Simulation summary

Crystal & Space group & System & Method & Remark & Calculated energy gap [eV] & measured \\
\hline
chalcopyrite lithium gallium telluride & - & on the r2SCAN+rVV10 structure & B3LYP & - & 2.9 & band gap 2.31 eV (chalcopyrite) \\
rock salt europium telluride & - & - & r²SCAN+rVV10, corrected for spin-orbit coupling & - & 0.0 & optical gap 2.0 eV (4f-5d edge, optical spectroscopy) \\
rock salt strontium telluride & - & - & r²SCAN & - & 2.2 & smallest direct gap 3.6 eV (optical spectroscopy) \\
CaTi2O4-type magnesium chromite & - & - & r²SCAN+D3 & - & 2.1 & MgCr2O4 (Fd-3m): band gap 3.47 eV (nanostructure, UV-vis absorbance) \\
ZrGeTe4 & Cmc2_1 & on the r2SCAN+rVV10 structure & HISS & - & 0.9 & optical gap 0.5 eV (roughly, an indirect gap, at room temperature, from a Tauc plot, on bulk flakes) \\
mercuric sulfate & Pmn2_1 & - & r²SCAN, corrected for spin-orbit coupling & - & 1.9 & band gap 4.13 eV (298 K, UV-Vis-NIR transmittance) \\
chromium(II) fluoride & P2_1/c & - & HSE06 & - & 4.0 & - \\
hemimorphite (Zn4Si2O7(OH)2·H2O) & - & - & HSEsol & - & 5.2 & - \\
monoclinic zinc diarsenide & - & on the r2SCAN structure & HSE06 & - & 0.9 & band gap 0.92 eV \\
brown phase BaNd2CuO5 & - & - & PBE+D3 & 4f levels left out & 0.9 & - \\
PbVO3Cl & Pnma & - & LAK & - & 2.6 & band gap 2.25 eV (powder, diffuse reflectance) \\
Pb4(BO3)2(SO4) & P21/c & on the r2SCAN structure & B3LYP & - & 4.7 & band gap 4.03 eV (monoclinic) \\
2-manganese tetraphosphide & - & on the r2SCAN structure & r²SCAN0 & - & 2.5 & MnP4 (monoclinic 8-layer (8L), C2/c): band gap 0.28 eV (single crystal, thermal gap, twice the resistivity activation energy, resistivity vs temperature) \\
magnesium tantalate & P4_2/mnm & - & r²SCAN+rVV10 & - & 3.4 & optical gap 4.28 eV (at an unstated temperature, from the absorption edge in transmission, on a single crystal) \\
BaCuSeF & P4/nmm & - & r²SCAN-L & - & 1.6 & band gap 3.0 eV (298 K, bulk sample, undoped) \\
pyrite-type RuS2 & Pa-3 & - & HSEsol & - & 1.8 & band gap 1.3 eV \\
cubic barium zirconate & Pm-3m & on the r2SCAN structure & CAM-B3LYP & - & 7.9 & band gap 5.3 eV (cubic perovskite) \\
Tl2TeBr6 & P4/mnc & on the r2SCAN+rVV10 structure & GLLB-SC & - & 3.2 & optical gap 2.06 eV (optical) \\
akimotoite (magnesium metasilicate) & R-3 & - & HSE06 & - & 8.2 & MgSiO3 (enstatite, Pbca): band gap 8.8 eV (300 K, normal-incidence specular reflectance) \\
orthorhombic silicon diselenide & - & - & r²SCAN0 & - & 3.9 & SiSe2 (phase not stated): band gap 2.4 eV \\
CsYTe3O8 & R-3 & on the r2SCAN structure & PBE0 & - & 5.4 & - \\
spinel germanium nitride & - & on the r2SCAN structure & B3LYP & - & 3.9 & - \\
Ba3Dy2P4S16 & Pbcn & - & B3LYP & 4f levels left out & 3.9 & - \\
γ-copper(I) chloride & - & - & r²SCAN0 & - & 3.4 & band gap 3.35 eV (bulk) \\